| compound | space group | theory | volume [Å³ per atom] | experimental value |
|---|---|---|---|---|
| TiDySbO6 | P312 | r²SCAN0 | 12.2 | - |
| Pd4Mg8Ca | I4/mmm | r2SCAN | 19.2 | - |
| In3ZnBa2 | Cm | r²SCAN+rVV10 | 30.2 | - |
| HgBiO3 | R3 | r2SCAN | 14.9 | - |
| Bi4RbSe7 | C2/m | r²SCAN+rVV10 | 32.6 | - |
| WSrN3 | P1 | r²SCAN+rVV10 | 14.2 | - |
| Al3Co3Si4 | Im-3m | r2SCAN | 13.0 | - |
| Sr2OI2 | Ibam | r²SCAN+rVV10 | 31.4 | volume = 31.09 Å³/atom (173 K, diffraction) |
| luzonite-type Ga3InP4 | - | HSE06 | 21.6 | - |
| CuMn2P3O12 | P-1 | r2SCAN | 11.6 | - |
| Au2Sb | P-3m1 | r²SCAN+rVV10 | 21.7 | - |
| Pd2Au3In3 | P-62m | r²SCAN+rVV10 | 18.1 | - |
| Cu2Ni3Ca | P6/mmm | r2SCAN | 13.7 | - |
| gillespite-type CrCaSi4O10 | - | r²SCAN+U | 12.9 | volume = 12.86 Å³/atom (diffraction) |
| L12 Pb3Pu | - | r2SCAN | 28.8 | volume = 27.79 Å³/atom (diffraction) |
| TiSe2O6 | P21/c | r2SCAN | 16.1 | volume = 13.75 Å³/atom (diffraction) |
| stoiberite (V2Cu5O10) | - | r²SCAN+U | 11.6 | volume = 11.50 Å³/atom (diffraction) |
| HgAg2GeSeS3 | Pc | r²SCAN+rVV10 | 23.5 | - |
| gamma-molybdenum monocarbide | - | r2SCAN | 10.4 | - |
| AgPd4Pr | F-43m | r2SCAN | 18.1 | - |
| Ta3LuO9 | P21/m | r2SCAN | 12.1 | - |
| Bi2Sb2S3 | R-3m | vdW-DF-cx | 26.7 | - |
| Fe2Ir | Cmcm | r2SCAN | 13.0 | - |
| Sc5N4 | I4/m | r2SCAN | 12.8 | - |